PBE+D3(BJ) predicts that Al$_4$Te$_2$SeS (Cm, monoclinic) has a softest optical mode frequency at q = 0 (negative if unstable) of 53.13 cm-1.
DFT-PBEsol gives SnBiSbS$_4$ (I-4m2, tetragonal) a density ρ of 5.512 g cm⁻³, a mean NN distance of 2.752 Å, an a-axis length of 5.584 Å, a c of 11.16 Å and a first-shell ⟨d⟩ at the S site of 2.783 Å.
PBE+U gives Sr$_4$Mn$_2$O$_7$ (Cmce, orthorhombic) a maximum site-projected spin moment of 3.790 Bohr magnetons.
DFT-PBE gives Co3NiGeSi3 (R3) a ΔH$_f$ of -0.46 eV/atom.
DFT-r2SCAN predicts that Hf$_3$TiAl$_2$C$_2$ (P-3m1, trigonal) (+1.5% biaxial strain in the (0001) plane, other dimensions held) has an electronic density of states near the Fermi level (within about 0.4 eV) of 0.306 states/eV per atom and an avg. in-plane stress (+ = tension) of 5.325 GPa.
DFT-PBEsol predicts that ordered Ge$_{2.5}$Si$_{0.5}$N$_4$ (R-3m, rhombohedral) (remark: without LO-TO splitting) has a highest phonon wavenumber at q = 0 (without LO–TO splitting) of 848 cm-1.
DFT-PBE gives Na$_3$TaNb$_2$O$_9$ (P-3m1, trigonal) (+3% biaxial strain in the (0001) plane, other dimensions held) an avg. in-plane stress (+ = tension) of 11.12 GPa.
DFT-PBE gives HfTi$_2$VO$_8$ (P2, monoclinic) (+2% uniaxial strain along [010]) a net magnetic moment μ of 0.08 μB/atom.
DFT-PBEsol gives TaNb$_2$CN$_2$ (Immm, orthorhombic) (+1% uniaxial strain along [010]) an electronic density of states near the Fermi level (within about 0.2 eV) of 0.433 states/eV per atom, a strain energy E$_s$ of 2.271 meV atom⁻¹ and a uniaxial stress (+ tensile, − compressive) of 6.807 GPa.
DFT-PBE gives HgIn (R-3m, rhombohedral) an a-axis length of 3.679 Å, a c of 13.93 Å, a density ρ of 9.623 g cm⁻³ and a mean NN distance of 3.147 Å. Measurements on it find a = 3.592, c = 13.072 Å (diffraction).
DFT-PBE predicts that α-AlPO$_4$ (-2.4% biaxial strain in the (11-20) plane) has a strain energy E$_s$ of 4.222 meV atom⁻¹ and an avg. in-plane stress (+ = tension) of -1.986 GPa.
DFT (LDA) gives RbLiNb$_2$O$_6$ (R3, rhombohedral) (remark: doubtful: this method may have relaxed the cell to another structure than the given one) an electron effective mass of 3.25 m₀.
LAK gives B$_2$Te$_5$ (I4/m, tetragonal) an electron effective mass of 0.45 m₀.
DFT-PBEsol predicts that Fe$_3$WSb$_4$ (P2/m, monoclinic) has a mean Fe-site bond distance (CN = 8) of 2.595 Å.
DFT-PBE predicts that In$_2$AlBN$_4$ (Cm, monoclinic) has a density ρ of 5.697 g cm⁻³, a mean NN distance of 1.803 Å, an a-axis length of 11.47 Å, a b-axis lattice constant of 3.214 Å, a c of 5.667 Å and an angle between the a and c axes of the conventional cell of 115.6 °.
SevenNet-0 (machine-learned potential) predicts that Zr$_{10}$Al$_3$As$_3$ (P-62m, hexagonal) has a bulk modulus B of 104 GPa.